DFT results

crystal; symmetry; case; method; remark; result; experimental value
AgNiAlBr6; R3; -; HSE06; -; "calculated minimum direct band gap 3.22 eV; bandgap calculated with spin–orbit coupling (SOC) 3.16 eV"; -
Cu2ZnSiSe4; Pmn21; -; r2SCAN; -; "shear modulus 31 GPa; tensile modulus 82 GPa"; -
Lu2O2CN2; P-3m1; -; DD-r²SCANH with spin-orbit coupling; -; offset of the lowest direct gap above the band gap computed with DD-r²SCANH 0.00 eV; -
In3MgSiAs4P; C222; neutral V_Mg, under magnesium-rich conditions; r2SCAN; -; defect formation energy 3.4 eV; -
Hf3SnO8; P2; -; r2SCAN; -; enthalpy of formation -3.3 eV atom⁻¹; -
ZnNi12O16H10F4; C2/m; -; r²SCAN+U; -; volume per atom 9 Å3/atom; -
BePd5Mg4; Cmmm; -; r2SCAN; -; total magnetic moment per atom 0.0 μB per atom; -
Th3AsN3; P42/mnm; -; r2SCAN; -; enthalpy of formation -1.8 eV atom⁻¹; -
AlRh2Fe7; P4/mmm; -; r2SCAN; -; "ρ 8.38 g/cm3; decomposition energy ΔE_d (compound minus competing phases) -1 meV atom⁻¹; cohesive energy E_c 5.01 eV atom⁻¹; electronic density of states at the Fermi level N(E_F) 0.44 per eV per atom"; -
In2Mo2TiC2; P3m1; -; r2SCAN; -; total magnetic moment per atom 0.0 μB per atom; -
SrCa2Al2N4; Cc; -; an estimate of Ce³⁺'s light (PBEsol ΔSCF and a learned potential's force constants, scaled to measurement); -; est. Ce(III) 5d-to-4f transition energy in emission 1.65 eV; -
Pd3LaSi; P4mm; -; PBEsol; -; calculated band gap E_g 0.0 eV; -
GdSb8B7F64; Cm; -; r²SCAN+rVV10; -; volume per atom 14 Å3/atom; -
rocksalt YAs; Fm-3m; -; r²SCAN+rVV10; -; volume per atom 24 Å3/atom; volume = 24.21 Å³/atom (diffraction)
Bi2GaZr2Sb; P-4m2; -; r2SCAN; -; enthalpy of formation -0.5 eV atom⁻¹; -
(010)-oriented Nb3LaO9 surface; P212121; -; r2SCAN; -; surface formation energy 1.0 J/m^2; -
TaZr3Ca23KO32; Amm2; -; r²SCAN0; -; total magnetic moment per atom 0.0 μB per atom; -
La4Ni3Au; Pmm2; -; r2SCAN; -; enthalpy of formation -0.4 eV atom⁻¹; -
Ta2Ir3Zn2; I4/mmm; -; r2SCAN; -; volume per atom 15 Å3/atom; -
OsErHoB6; Pbam; -; r²SCAN+rVV10; -; "ρ 10.38 g/cm3; electronic density of states at the Fermi level N(E_F) 0.067 per eV per atom"; -
Li3Ga3N4; I-42m; (213) surface; r2SCAN; -; surface formation energy 1.1 J/m^2; -
AgIn5S8; F-43m; -; r2SCAN; -; "shear modulus 22 GPa; tensile modulus 61 GPa"; -
(11-20)-oriented Al2InScO6 surface; R3; -; r2SCAN; -; surface formation energy 1.7 J/m^2; -
Rb2SrHfO4; P2/c; -; r²SCAN+rVV10; -; bulk modulus K 85 GPa; -
Ag14Sb12O37; R3; -; r2SCAN; -; calculated minimum direct band gap 0.28 eV; -
(011)-oriented RhEr2Si2B surface; Fddd; -; r²SCAN+rVV10; -; surface formation energy 1.6 J/m^2; -
(10-11)-oriented CrAlO3 surface; P63/mmc; -; r2SCAN; -; surface formation energy 2.2 J/m^2; -
Ba6Mg20In3; R-3m; -; r2SCAN; -; "site magnetic moment (max.) 0.03 μ_B; saturation magnetisation μ_0M_s 0.01 T; Fermi-level spin polarization magnitude 3 %"; -
Mo5Al13; C2/m; -; r2SCAN; the magnetic order is undecided; "site magnetic moment (max.) 0.09 μ_B; saturation magnetisation μ_0M_s 0.03 T; Fermi-level spin polarization magnitude 40 %; energy change from FM to the most stable non-FM ordering 2 meV per magnetic atom"; -
Ni20GaSn2B6; Fm-3m; -; r2SCAN; -; "shear modulus 83 GPa; tensile modulus 222 GPa"; -
(001)-oriented Al2GaIr4RbGe surface; P4/nmm; -; r²SCAN+rVV10; -; work function 1.9 eV; -
Ti5ScBaO3N5; I4/mmm; -; r2SCAN; -; volume per atom 11 Å3/atom; -